DFT results

monoclinic S4SiSr2 (P21/m)
functional: HSE06
conduction-band effective mass: 0.85 m0

monoclinic Mn3Pt5 (P2/m)
functional: GGA-PBEsol
average volume per atom: 14.2 Å^3/atom

cubic AgPdSn (F-43m), in the unit cell of AgAuSn
functional: r²SCAN
DOS near EF (about ±0.2 eV): 0.452 states/eV per atom
mean Fermi velocity ⟨vF⟩: 9.819 10⁵ m/s
G_VRH: 6.91 GPa
E_Hill: 19.98 GPa
elastic stiffness constant C11: 70.57 GPa
elastic stiffness constant C12: 58.10 GPa

Lu2TeS (P63/mmc)
functional: GGA-PBEsol
calculated energy gap: 0.00 eV

triclinic Ag2GeP6Si2Sn (P1), 43% unlike-species pairs, P1 ordering
functional: PET-MAD-S 1.6 (machine-learned potential)
average volume per atom: 21.0 Å^3/atom

orthorhombic GeLa4PTe2 (Imma), 62% unlike-species pairs, Imma ordering
functional: HSE06
calculated energy gap: 0.00 eV

C14 TaCo2 (P63/mmc)
functional: PET-OMat-S (machine-learned potential)
average volume per atom: 12.6 Å^3/atom
experiment: TaCo2 (Fd-3m): volume = 12.59 Å³/atom (diffraction)

rhombohedral Br6CdSi (R-3)
functional: r²SCAN
average volume per atom: 27.3 Å^3/atom

hexagonal manganese(II) selenide (P63/mmc), collinear uudd ordering
functional: mBEEF
remark: doubtful: it relaxed to a cell whose proportions differ from the given one's by over 8%
max. atomic spin moment ms: 4.439 μ_B
energy difference ΔE with respect to the FM-initialised solution: -87.30 meV per Mn atom

monoclinic Fe2Ta3Zr2 (C2/m), +2.4% biaxial strain in (001), no Poisson relaxation
functional: GGA-PBEsol
DOS near EF (about ±0.2 eV): 1.006 states/eV per atom
E_strained − E_unstrained: 20.80 meV/atom
mean biaxial stress (tension positive): 7.543 GPa

tetragonal In3Ru (P42/mnm), +1% [100] uniaxial strain, lateral dimensions fixed
functional: HSE06
calculated energy gap: 0.57 eV

rock-salt strontia (Fm-3m)
functional: vdW-DF2
conduction-band effective mass: 0.53 m0
experiment: electron mass = 0.77 m_e (polaron, Hall mobility)

trigonal OV2 (P-3m1)
functional: SevenNet-l3i5 (machine-learned potential)
remark: doubtful: it relaxed to a cell whose proportions differ from the given one's by over 8%
average volume per atom: 12.8 Å^3/atom

chalcopyrite AgGaS2 (I-42d), +2% uniaxial strain along [100]
functional: WC
calculated lowest direct bandgap: 0.968 eV
experiment: unstrained AgGaS2 (I-42d): band gap = 2.76 eV (298 K)

rhombohedral Al3As8Ga5 (R3m), uniaxial strain ε = +0.5% along [11-20]
functional: PET-MAD-S 1.6 (machine-learned potential)
E_strained − E_unstrained: 0.179 meV/atom
axial stress under uniaxial loading (tensile positive): 0.512 GPa

orthorhombic In2Ni3 (Fddd)
functional: AM05
remark: doubtful: it includes the strain energy of another functional's geometry
E_f: 0.15 eV/atom